Simulation summary

BrCdCl2Rb (space group P4/mmm, #123), uniaxial strain ε = +1% along [001] by HSE → unit cell dimension a 5.232 angstrom, unit-cell parameter c 5.601 angstrom, density 3.776 g/cc, ⟨dNN⟩ 2.870 angstrom, minimum first-shell distance around Cd 2.616 angstrom, maximum first-shell Cd–neighbour separation r_max 2.801 angstrom
C14H12O8S4 (space group P-1), -1% biaxial strain in the (001) plane by HSE06+D3 → unit cell dimension a 6.773 angstrom, lattice constant b 7.888 angstrom, unit-cell parameter c 8.510 angstrom, density 1.683 g/cc, ⟨dNN⟩ 1.247 angstrom, minimum first-shell distance around C 1.086 angstrom [experimental value: C14H12O8S4 (P-1): a = 6.867, b = 7.878, c = 8.434 Å (single crystal, 100 K, single-crystal X-ray diffraction, on the paper's own axes)]
tetragonal indium(II) telluride (space group I4/mcm, #140) by r²SCAN → unit cell dimension a 8.601 angstrom, unit-cell parameter c 7.211 angstrom, density 6.037 g/cc, ⟨dNN⟩ 3.025 angstrom, minimum first-shell distance around Te 2.832 angstrom, maximum first-shell Te–neighbour separation r_max 2.832 angstrom [experimental value: a = 8.42, c = 7.12 Å (TlSe type (B37)), density = 6.29 g/cm³ (298 K)]
ordered Hf0.125Zr0.125Ti0.75N (space group Fmmm, #69) by r²SCAN → unit cell dimension a 6.132 angstrom, lattice constant b 8.669 angstrom, unit-cell parameter c 12.25 angstrom, density 6.824 g/cc, ⟨dNN⟩ 2.126 angstrom
InGa3Al2As2Sb4 (space group P1), +2% uniaxial strain along [010] by HSE → unit cell dimension a 7.414 angstrom, lattice constant b 7.569 angstrom, unit-cell parameter c 7.388 angstrom, density 5.000 g/cc, ⟨dNN⟩ 2.552 angstrom, minimum first-shell distance around Ga 2.475 angstrom
Ge2Nb2Si4W (space group C2/m, #12), uniaxial strain ε = +1% along [001] by r²SCAN → unit cell dimension a 12.86 angstrom, lattice constant b 3.283 angstrom, unit-cell parameter c 8.229 angstrom, density 7.798 g/cc, ⟨dNN⟩ 2.657 angstrom, minimum first-shell distance around W 2.657 angstrom
ordered In0.75Ga0.25Te0.5S0.5 (space group F222, #22) by r²SCAN → unit cell dimension a 6.963 angstrom, lattice constant b 11.43 angstrom, unit-cell parameter c 11.68 angstrom, density 5.239 g/cc, ⟨dNN⟩ 2.815 angstrom, minimum first-shell distance around Ga 3.440 angstrom
Pt2Co3Ni2Al7 (space group P2/m) by GGA-PBEsol → unit cell dimension a 6.501 angstrom, lattice constant b 2.940 angstrom, unit-cell parameter c 9.096 angstrom, density 8.416 g/cc, ⟨dNN⟩ 2.481 angstrom, ∠(a, c) of the conventional cell 97.58 deg
As3In4N (space group P3m1, #156), uniaxial strain ε = +3% along [0001] by r²SCAN → unit cell dimension a 4.095 angstrom, unit-cell parameter c 13.99 angstrom, density 5.705 g/cc, ⟨dNN⟩ 2.471 angstrom, minimum first-shell distance around N 2.184 angstrom, maximum first-shell N–neighbour separation r_max 2.426 angstrom
GaLi2MnSe4 (space group P2/m, #10), spin-restricted by GGA-PBEsol → unit cell dimension a 6.386 angstrom, lattice constant b 3.620 angstrom, unit-cell parameter c 6.512 angstrom, density 5.283 g/cc, ⟨dNN⟩ 2.519 angstrom
Al5NbTi6 (space group P2/m, #10), at a pressure of 12 GPa by r²SCAN → unit cell dimension a 4.611 angstrom, lattice constant b 5.792 angstrom, unit-cell parameter c 6.807 angstrom, density 4.742 g/cc, ⟨dNN⟩ 2.703 angstrom, minimum first-shell distance around Nb 2.718 angstrom
CPbV3 (space group Cmcm, #63) by r²SCAN → unit cell dimension a 3.132 angstrom, lattice constant b 11.62 angstrom, unit-cell parameter c 7.877 angstrom, density 8.621 g/cc, ⟨dNN⟩ 2.180 angstrom, minimum first-shell distance around C 1.996 angstrom
Ge2Sb2Se5 (space group P-3m1, #164) by rev-vdW-DF2 → unit cell dimension a 4.009 angstrom, unit-cell parameter c 32.70 angstrom, density 5.718 g/cc, ⟨dNN⟩ 2.775 angstrom, minimum first-shell distance around Ge 2.647 angstrom, maximum first-shell Ge–neighbour separation r_max 2.828 angstrom
Se2Sr2Te (space group I4/mmm, #139), at a pressure of 1 GPa by HSE → unit cell dimension a 4.289 angstrom, unit-cell parameter c 16.44 angstrom, density 5.059 g/cc, ⟨dNN⟩ 2.926 angstrom, minimum first-shell distance around Te 2.815 angstrom, maximum first-shell Te–neighbour separation r_max 2.815 angstrom
ordered In0.75Al0.25P (space group R-3m, #166), uniaxial strain ε = -3% along [0001] by r²SCAN → unit cell dimension a 3.848 angstrom, unit-cell parameter c 36.27 angstrom, density 5.306 g/cc, ⟨dNN⟩ 2.655 angstrom, minimum first-shell distance around P 2.565 angstrom, maximum first-shell P–neighbour separation r_max 2.766 angstrom
Ag2ZnSiO4 (space group Pc), +0.5% biaxial strain in the (010) plane by r²SCAN → unit cell dimension a 5.501 angstrom, lattice constant b 5.413 angstrom, unit-cell parameter c 8.826 angstrom, density 5.947 g/cc, ⟨dNN⟩ 1.851 angstrom, minimum first-shell distance around Ag 2.325 angstrom [experimental value: Ag2ZnSiO4 (Pc): a = 5.42 Å (powder X-ray diffraction, on the paper's own axes)]
Hf2Rh3 (space group I4/mmm, #139) by GGA-PBEsol → unit cell dimension a 3.279 angstrom, unit-cell parameter c 15.07 angstrom, density 13.64 g/cc, ⟨dNN⟩ 2.677 angstrom
Cr5Si (space group Cmmm, #65), at a pressure of 5 GPa by r²SCAN (remark: doubtful) → unit cell dimension a 4.007 angstrom, lattice constant b 12.06 angstrom, unit-cell parameter c 2.921 angstrom, density 6.777 g/cc, ⟨dNN⟩ 2.467 angstrom, mean distance d_avg of the 12 nearest atoms from the Cr site 2.602 angstrom
SeSiTa2Te (space group P3m1, #156), uniaxial strain ε = +2% along [1-100] by r2SCAN+D3(BJ) → unit cell dimension a 3.686 angstrom, unit-cell parameter c 9.365 angstrom, density 9.100 g/cc, ⟨dNN⟩ 2.595 angstrom, minimum first-shell distance around Te 2.830 angstrom, maximum first-shell Te–neighbour separation r_max 2.843 angstrom
ordered W0.25Mo0.75Se0.75Te1.25 (space group P3m1, #156), under biaxial strain of -1.5% in the (0001) plane by rev-vdW-DF2 → unit cell dimension a 3.396 angstrom, unit-cell parameter c 27.58 angstrom, density 8.120 g/cc, ⟨dNN⟩ 2.634 angstrom, minimum first-shell distance around W 2.716 angstrom, maximum first-shell W–neighbour separation r_max 2.718 angstrom
C2N2S3 (space group Pnma), at 8 GPa by HSE06+D3 → unit cell dimension a 9.544 angstrom, lattice constant b 11.70 angstrom, unit-cell parameter c 3.630 angstrom, density 2.429 g/cc, ⟨dNN⟩ 1.426 angstrom, minimum first-shell distance around S 1.660 angstrom [experimental value: C2N2S3 (Pnma): a = 10.06, b = 12.715, c = 4.24 Å (diffraction, on the paper's own axes)]
Y3AlTe6 (space group R-3) by HSE → unit cell dimension a 7.467 angstrom, unit-cell parameter c 20.15 angstrom, density 5.423 g/cc, ⟨dNN⟩ 2.894 angstrom, minimum first-shell distance around Te 2.822 angstrom, maximum first-shell Te–neighbour separation r_max 3.084 angstrom
ordered In0.5Ga2.5BP4 (space group R3m, #160), uniaxial strain ε = -0.8% along [0001] by r²SCAN → unit cell dimension a 3.747 angstrom, unit-cell parameter c 73.57 angstrom, density 4.081 g/cc, ⟨dNN⟩ 2.222 angstrom, minimum first-shell distance around B 1.948 angstrom, maximum first-shell B–neighbour separation r_max 1.949 angstrom
Cl5CuLi4 (space group R3m, #160) by HSE → unit cell dimension a 3.871 angstrom, unit-cell parameter c 47.28 angstrom, density 2.180 g/cc, ⟨dNN⟩ 2.365 angstrom
CoNi2PtSi4 (space group Pm, #6), uniaxial strain ε = -1% along [100] by r²SCAN → unit cell dimension a 5.156 angstrom, lattice constant b 3.382 angstrom, unit-cell parameter c 5.759 angstrom, density 7.998 g/cc, ⟨dNN⟩ 2.289 angstrom, minimum first-shell distance around Co 2.290 angstrom
Au2PdZn2 (space group R-3m, #166) by r²SCAN → unit cell dimension a 4.321 angstrom, unit-cell parameter c 14.39 angstrom, density 13.52 g/cc, ⟨dNN⟩ 2.630 angstrom
VSnPtSe6 (space group P3m1) by rev-vdW-DF2 → unit cell dimension a 3.721 angstrom, unit-cell parameter c 16.91 angstrom, density 6.871 g/cc, ⟨dNN⟩ 2.596 angstrom
AgCu2GaS4 (space group Pmn21, #31), uniaxial strain ε = -3% along [001] by r²SCAN → unit cell dimension a 7.684 angstrom, lattice constant b 6.480 angstrom, unit-cell parameter c 6.129 angstrom, density 4.711 g/cc, ⟨dNN⟩ 2.280 angstrom, mean lateral strain ε_lat 1.083 %
GaIn5Se6 (space group Cm, #8), under biaxial strain of +1% in the (001) plane by HSE06+D3 → unit cell dimension a 20.92 angstrom, lattice constant b 4.017 angstrom, unit-cell parameter c 8.772 angstrom, density 5.225 g/cc, ⟨dNN⟩ 2.601 angstrom, minimum first-shell distance around Se 2.470 angstrom
Ti3PtS8 (space group R-3m) by HSE06+D3 → unit cell dimension a 6.761 angstrom, unit-cell parameter c 17.99 angstrom, density 4.163 g/cc, ⟨dNN⟩ 2.396 angstrom, minimum first-shell distance around S 2.393 angstrom, maximum first-shell S–neighbour separation r_max 2.415 angstrom
HfZr2SiC4 (space group P3m1), at 10 GPa by HSE → unit cell dimension a 3.383 angstrom, unit-cell parameter c 11.22 angstrom, density 6.523 g/cc, ⟨dNN⟩ 2.033 angstrom, minimum first-shell distance around Hf 2.092 angstrom, maximum first-shell Hf–neighbour separation r_max 2.162 angstrom
AgCu2Ni3Sn2 (space group R3m, #160) by r²SCAN → unit cell dimension a 4.274 angstrom, unit-cell parameter c 21.21 angstrom, density 9.630 g/cc, ⟨dNN⟩ 2.558 angstrom